Simulation summary

rhombohedral InAu2Sb (R-3m, no. 166) by HISS => calculated band gap 0.00 eV
Ni2CuAl3 (P4/mmm), (110) surface, 4.1 Å film by mTASK => calculated band gap 0.00 eV
monoclinic SnTe5 (P2/m, no. 10) by DFT (PBEsol) => calculated band gap 0.00 eV
(001) tetragonal NbNiGe surface (I4/mmm, no. 139), 19.3 Å thick layer by optB86b-vdW => calculated band gap 0.00 eV
orthorhombic TeSe (P2_12_12_1, no. 19) by hybrid DFT (HSE06) => calculated band gap 0.00 eV [experiment: Se0.5Te0.5 (alloy, P3121): optical gap = 0.75 eV (approximate, nominal composition, optical absorption)]
monoclinic AgNbO3 (P2_1/c, no. 14) by hybrid DFT (HSE06) => calculated band gap 3.12 eV [experiment: AgNbO3 (Pbcm): optical gap = 2.8 eV (roughly, at an unstated temperature, by optical absorption, on a polycrystal)]
KSrRhH6 (F-43m), (110) surface, 10.8 Å film by hybrid DFT (HSE06) => calculated band gap 4.25 eV
(100) tetragonal SrPdCuGe2 surface (I-4m2, no. 119), 4.3 Å thick layer by hybrid DFT (HSE06) => calculated band gap 0.00 eV
(11-20) rhombohedral YNi2Cu surface (R-3m, no. 166), 6.1 Å thick layer by DFT (PBEsol) => calculated band gap 0.00 eV
monoclinic SrIn2I4 (C2/m, no. 12) by WC => calculated band gap 2.43 eV
Li14Cu2O9 (P-3) by HSE12s (remark: doubtful) => calculated band gap 3.86 eV
Mo2SSe3 (Pmc21) by rVV10 => calculated band gap 0.76 eV
monoclinic ordered PbSn2S2Te0.5Se0.5 (Cm, no. 8) by hybrid DFT (HSE06) => calculated band gap 1.42 eV
(100) orthorhombic NbSiC2 surface (Pmn2_1, no. 31), 4.8 Å thick layer by DFT (r2SCAN) => calculated band gap 0.00 eV
monoclinic Zr2TaTe6 (C2/m, no. 12), nanosheet, 2L by DFT-LDA => calculated band gap 0.00 eV
YPt2Ga (P63/mmc), (10-10) surface, 11.3 Å film by DFT (PBEsol) => calculated band gap 0.00 eV
Ag2V3S6Te (P-62m), (10-10) surface, 9.4 Å film by hybrid DFT (HSE06) => calculated band gap 0.00 eV
(001) monoclinic HgPb2Br4 surface (C2/m, no. 12), 14.4 Å thick layer by DFT (r2SCAN) => calculated band gap 2.55 eV
Mn7As2P2 (Amm2) by DFT (r2SCAN) => calculated band gap 0.00 eV
tetragonal Zr2Ge (I4/mcm, no. 140) by MS2 => calculated band gap 0.00 eV
(100) tetragonal CaAg2SnS4 surface (I-42m, no. 121), 6.1 Å thick layer by hybrid DFT (HSE06) => calculated band gap 2.61 eV
TiW2 (I4/mmm), (110) surface, 11.1 Å film by r2SCAN+SOC => calculated band gap 0.00 eV
(110) tetragonal ordered Mg0.75Zn0.25Au surface (P4/mmm, no. 123), 11.5 Å thick layer by hybrid DFT (HSE06) => calculated band gap 0.00 eV
(11-20) rhombohedral AgAlSe2 surface (R-3m, no. 166), 3.7 Å thick layer by DFT (r2SCAN) => calculated band gap 2.56 eV [experiment: bulk AgAlSe2 (chalcopyrite, I-42d): band gap = 2.55 eV]